First-principles data

monoclinic NbHfS4 [C2/m]; PBEsol+DMFT; computed band gap 0.00 eV
famatinite-type In3GaAs4 [I-42m]; r2SCAN0; computed band gap 1.33 eV [experimental value: In3GaAs4 (alloy, F-43m): band gap = 0.57 eV (13 K, photoluminescence)]
GeSe2 [I-42d], at 2 GPa; r2SCAN; computed band gap 1.64 eV [experimental value: GeSe2 (amorphous) at ambient pressure: optical gap = 2.1 eV (298 K)]
trigonal Sn2Ag2Ca3As4 [P-3m1]; rev-vdW-DF2; computed band gap 0.00 eV
Cs2AgAuS2 [P-6m2], P-6m2 order with 0% unlike pairs; HSE06; computed band gap 0.42 eV
cubic CaSr3O4 [Pm-3m]; r2SCAN; computed band gap 3.82 eV
monoclinic CdMg2I6 [C2/m], at 8 GPa; rMS-RPBEl; computed band gap 2.29 eV
trigonal Hg4Pb2SSe5 [P3m1]; B3PW91 (remark: doubtful); computed band gap 0.87 eV
PbZn3Te4 [I-42m]; HSE06; computed band gap 1.07 eV
monoclinic HgZnMg2SSe3 [Pm], at 1 GPa; GLLB-SC; computed band gap 1.91 eV
LiIn2S3I [Cm]; HSE06; computed band gap 2.34 eV
trigonal Sn4NbS6Se4 [P3m1], +1.2% shear strain between [11-20] and [1-100]; LDA; computed band gap 0.00 eV
triclinic InSeCl7 [P1]; r2SCAN+D3(BJ); computed band gap 3.19 eV
D022 Al3Nb, +2% biaxial strain in the (110) plane, other dimensions held; LDA; computed band gap 0.00 eV [experimental value: unstrained Al3Nb (tI8 (Al3Ti type), I4/mmm): band gap = 0 eV (a metal, no gap)]
Mo2O2ICl7 [P1], at 0.5 GPa; HSE06; computed band gap 1.23 eV
rhombohedral InZr2B [R-3m]; PBEsol+SOC; computed band gap 0.00 eV
hexagonal ZrMgTe2 [P6_3/mmc], at 2 GPa; PBEsol; computed band gap 0.22 eV
monoclinic C6H3Cl2NO2 [P2_1/m], at 6 GPa; evGW0@r2SCAN; computed band gap 4.39 eV
δ-Ni3Nb, +0.75% shear strain between [010] and [100]; HSE06; computed band gap 0.00 eV
triclinic C14H4S12 [P-1], at 4 GPa; HSE06+D3; computed band gap 1.61 eV
AgGa2PSe2 [I-4m2]; HSE06; computed band gap 1.33 eV
Bi3SbSe2Te4 [Pm], +2% biaxial strain in the (010) plane; evGW0@r2SCAN; computed band gap 0.70 eV
In2GaAs3 [P-4m2]; HSE06; computed band gap 0.50 eV
Li3BiO4 [I-43m]; GW (G0W0 from r2SCAN); computed band gap 3.37 eV